compound  space group  case  experimental value  theory  remark  result
HfZrTi2O8  Pm  [001]–[010] shear strain: +3%  -  PBEsol  -  mean distance to the nearest neighbour 1.883 Å; shortest distance from Ti to its first shell of neighbours 1.788 Å; longest distance from Ti to its first shell of neighbours 2.001 Å
Li2NbBiO6  R3  (0001) in-plane biaxial strain of +3.6%, no out-of-plane cell relaxation  -  HSE06@PBE  -  calculated smallest direct gap 2.658 eV
α-quartz SiO2  P3221  biaxially strained by +1% in the (0001) plane  -  non-SCC DFTB (tight binding)  -  energy relative to the unstrained cell 0.586 meV/atom; mean in-plane stress, positive in tension 0.739 GPa
α-SnSe  Pnma  +1% [100] uniaxial strain  SnSe (Pnma): a = 11.497, b = 4.151, c = 4.452 Å (powder XRD, on the paper's own axes); unstrained SnSe (orthorhombic, Pnma): density 6.18 g/cm³  rev-vdW-DF2  -  lattice constant a 11.79 Å; lattice constant b 4.210 Å; lattice constant c 4.417 Å; density 5.987 g/cm³; mean distance to the nearest neighbour 2.782 Å; shortest distance from Se to its first shell of neighbours 2.782 Å
In3O4Cl  P4/mmm  -  -  PBEsol  -  volume 15 Å³/atom
wurtzite CdSe  P63mc  -  band gap 1.74 eV (hexagonal)  PBEsol  -  calculated smallest direct gap 0.502 eV
Mo3RuNi2Si3  P3m1  -  -  PET-OMat-S (machine-learned potential)  -  formation energy 0.0 eV/atom
HfNbGe2O8  I-4  -  -  AM05  doubtful  density of states within about 0.4 eV of the Fermi level 0.229 states/eV per atom
Au2C3I  R-3m  cell parameters taken from Au2O3I  -  PBEsol  -  density of states within about 0.4 eV of the Fermi level 0.423 states/eV per atom
Ga2PSb  P3m1  -  -  MACE-MPA-0 (machine-learned potential)  -  volume 26 Å³/atom
SnSi4C5  P3m1  biaxially strained by +1% in the (11-20) plane  -  MACE-MPA-0+D3(BJ) (machine-learned potential)  -  volume 12 Å³/atom
ZnSnO2  Imma  -  -  PBE+D3(BJ)  doubtful  electron effective mass 0.24 m_e